DFT results

AlOCl (Pmmn) by r²SCAN+rVV10 → cell volume per atom 14.7 Å³/atom [measured: volume = 16.71 Å³/atom (diffraction)]
NaCl-type CaTe by RPBE → cell volume per atom 34.1 Å³/atom [measured: volume = 31.93 Å³/atom (diffraction)]
Pd2Si (P-62m) by GGA-PBE → formation energy from the elements -0.69 eV/atom [measured: formation enthalpy = -240 kJ/mol, or -0.828 eV/atom (298 K)]
rock-salt ThN (Fm-3m) by r²SCAN → energy required to separate the solid into free neutral atoms 7.09 eV/atom [measured: cohesive energy = 1426 kJ/mol (heats of formation)]
L12 NbRh3 by r²SCAN → a-axis length 3.868 Å [measured: a = 3.865 Å (diffraction)]
LaV2Al20 (Fd-3m) by r²SCAN+D4 → formation energy from the elements -0.22 eV/atom
Nd2Zr2O7 (Fd-3m) by rVV10 → a-axis length 10.805 Å [measured: a = 10.66 Å (pyrochlore, single crystal, 6 K, neutron diffraction)]
LuCd4O(BO3)3 (Cm) by SCAN → cell volume per atom 11.7 Å³/atom [measured: volume = 11.77 Å³/atom (293 K, diffraction)]
LaB6 (Pm-3m) by RPBE → cell volume per atom 10.4 Å³/atom [measured: volume = 10.26 Å³/atom (diffraction)]
NaYbP2S6 (P-1) by rev-vdW-DF2 → spin moment at the Yb site 0.52 μ_B
Bi12GeO20 (I23) by r²SCAN0 → static dielectric constant κ 40.5 [measured: static permittivity = 40 (cubic, single crystal)]
PbFCl-type BiOBr, structure relaxed with r2SCAN+rVV10 by HSE → calculated band-gap energy 3.06 eV [measured: band gap = 2.8 eV (matlockite (PbFCl type), approximate)]
Na3As-type Na3Sb by AM05 → a-axis length 5.346 Å, lattice constant c 9.506 Å [measured: a = 5.36, c = 9.5 Å (α, hexagonal)]
Eu3In2P4 (Pnnm) by revPBE → a-axis length 6.721 Å, lattice constant b 16.111 Å, lattice constant c 4.334 Å [measured: a = 6.699, b = 16.097, c = 4.271 Å (90 K, diffraction, on the paper's own axes)]
demicheleite-(Br) (BiSBr) (Pnma) by r²SCANh → a-axis length 8.345 Å, lattice constant b 4.074 Å, lattice constant c 10.157 Å [measured: a = 8.02, b = 4.01, c = 9.7 Å (diffraction, on the paper's own axes)]
ilmenite NiTiO3 by PBE+U (remark: the highest of several in any direction) → LO phonon frequency at Γ 745 cm^-1
bowieite (Rh2S3) by revPBE → calculated Eg (direct) 0.19 eV [measured: band gap = 0.8 eV (orthorhombic, thermal gap)]
rock-salt PbSe (Fm-3m) by GGA-PBE (remark: of the electrons alone, at long wavelengths) → RI 4.49, Δn 0.000 [measured: refractive index = 4.65 (at 1240 nm)]
zinc-blende CdS by DFT-LDA → bulk modulus K 68 GPa [measured: CdS (greenockite, P63mc): bulk modulus = 62.7 GPa (single crystal, 298 K, adiabatic)]
EuSe2 (I4/mcm) by vdW-DF-cx → a-axis length 6.283 Å, lattice constant c 7.514 Å [measured: a = 6.396, c = 7.859 Å (tetragonal, single crystal, 273 K, single-crystal X-ray diffraction)]
spinel CdFe2O4 by GGA-PBEsol → a-axis length 8.354 Å [measured: a = 8.69 Å (cF56)]
CaZn2P2 (P-3m1), at the r2SCAN geometry by evGW0 → calculated band-gap energy 1.89 eV
α-BeH2 (Ibam) by BLYP → cell volume per atom 8.8 Å³/atom [measured: volume = 8.09 Å³/atom (diffraction)]
trippkeite (CuAs2O4) by vdW-DF3-opt2 → formation energy from the elements -1.10 eV/atom